Simulation summary

Compound, Space group, Functional, V/N [A^3/atom], observed
tetragonal FeCo8Se3S5, I4mm, DFT-PBEsol, 14.0, -
monoclinic YScTaNbO8, P2, DFT-PBEsol, 12.0, -
monoclinic TaVNb2Se10, Pm, PET-MAD-S 1.6 (machine-learned potential), 30.1, -
triclinic MgZnGeSiN4, P1, DFT-r2SCAN, 11.0, -
cubic Pb4Te3S, Pm-3m, DFT-r2SCAN, 32.9, -
monoclinic Ga2ScN3, Cm, r²SCAN+D3(BJ), 12.2, -
CsBrF, I4/mmm, DFT-PBEsol, 30.0, -
phenacite-type Ge3N4, -, PET-OMat-S+D3(BJ) (machine-learned potential), 12.5, -
InAlPAs, Cm, DFT-PBEsol, 24.0, -
eta-AuSn4, Ccce, DFT-PBEsol, 24.7, AuSn4 (Aea2): volume = 24.84 Å³/atom (diffraction)
orthorhombic KHg2, Imma, DFT-PBEsol, 30.0, volume = 30.55 Å³/atom (diffraction)
orthorhombic CsYHgS3, Cmcm, vdW-DF-cx, 27.5, -
orthorhombic HfTi2Nb3N6, Pmm2, DFT-r2SCAN, 10.5, -
orthorhombic PdSeS, Pca21, DFT-PBEsol, 19.3, -
Fe2PtNi9, Cmmm, SevenNet-0 (machine-learned potential), 11.3, -
monoclinic Zn2GeSiN4, Pc, PET-MAD-S 1.6+D3(BJ) (machine-learned potential), 10.7, -
L12 Pd3Fe, Pm-3m, DFT-PBE, 14.7, -
B3 AlP, -, DFT-PBEsol, 20.4, -
trigonal Co2Al, P-3m1, EAM (force field), 12.4, -
tetragonal CeIr2Si2, I4/mmm, DFT-PBEsol, 16.5, volume = 17.00 Å³/atom (diffraction)
cubic Au4Al5Ga3, P-43m, DFT-r2SCAN, 18.2, -
tetragonal HfTaC2, P-4m2, DFT (LDA), 14.3, -
GeSb2Se4, R3m, rev-vdW-DF2, 26.0, -
wurtzite InSb, -, DFT-PBEsol, 34.7, InSb (F-43m): volume = 33.85 Å³/atom (diffraction)